Q: What does PBEsol give for cubic SnZrSr2O6 in Fm-3m?
A: The CBM effective mass is 0.37 m₀.

Task: estimate the r2SCAN+D3(BJ) result for trigonal Pt2SnS3Se3 in P3m1 (+0.75% uniaxial strain along [11-20]).
Answer: volume 21.3 Å³/atom

Task: estimate the PET-OMAD-S (machine-learned potential) result for tetragonal WMoSe6 in P4mm (remark: doubtful: it relaxed to a cell whose proportions differ from the given one's by over 8%).
Answer: volume 32.1 Å³/atom

Task: estimate the MACE-MPA-0+D3(BJ) (machine-learned potential) result for trigonal Cd4Mg2Se3Te3 in P3m1.
Answer: elastic tensor component C44 10.52 GPa

Task: estimate the LDA result for MgSbF5 in P21/c (+0.8% biaxial strain in the (010) plane).
Answer: harmonic average of the effective mass of holes over crystal directions 4.056 m₀, strain energy Es 0.364 meV per atom and mean in-plane stress σ∥ (positive = tensile) 0.581 GPa

Task: estimate the r2SCAN result for cubic LaBaNaTeO6 in F-43m.
Answer: ρ_calc 6.352 g/cm^3, average nearest-neighbor distance 2.134 angstrom, unit-cell parameter a 8.177 angstrom and avg. NN distance at the Na site (6 neighbors) 2.178 angstrom

Q: What does MACE-MPA-0 (machine-learned potential) give for tetragonal SnRuSr2O6 in I4/m (+3% uniaxial strain along [110])?
A: The strain energy Es is 5.790 meV per atom and the σ_uniaxial (tensile > 0) is 4.561 GPa.

Q: What does LDA give for trigonal ZrSn3S4Se4 in P-3m1 (remark: doubtful: it includes the strain energy of another functional's geometry)?
A: The ΔHf is -0.69 eV/atom.

Task: estimate the PBEsol result for CsCl-type RuV.
Answer: volume 13.1 Å³/atom
In experiments on it, the volume is 13.37 Å³/atom (diffraction).

Q: What does PET-OMAD-S (machine-learned potential) give for tetragonal ZrO2 in P4_2/nmc (+1.5% uniaxial strain along [110])?
A: The volume is 11.2 Å³/atom.
In the lab, unstrained ZrO2 (P42/nmc) shows a volume of 11.13 Å³/atom (diffraction).

Task: estimate the PET-MAD-S 1.6 (machine-learned potential) result for SrLuAl4Ge4 in P2/m (+2.4% biaxial strain in the (001) plane).
Answer: strain energy Es 9.569 meV per atom and mean in-plane stress σ∥ (positive = tensile) 2.887 GPa

Q: What does PBEsol give for WSbO5 in Pnma?
A: The volume is 16.7 Å³/atom.

Q: What does PBE0@PBE give for PbSi2C3 in Imm2 (+2.4% uniaxial strain along [010], other dimensions held)?
A: The calculated lowest direct bandgap is 1.885 eV.

Task: estimate the vdW-DF result for rhombohedral Sn2CdMgO6 in R3 (remark: doubtful: it includes the strain energy of another functional's geometry).
Answer: ΔHf -1.78 eV/atom

Task: estimate the PET-MAD-S 1.6 (machine-learned potential) result for monoclinic Al6NbTi in C2/m (-1.2% biaxial strain in the (100) plane).
Answer: volume 15.4 Å³/atom

Task: estimate the PBE result for rhombohedral PtSn3S8 in R-3m.
Answer: K0 40 GPa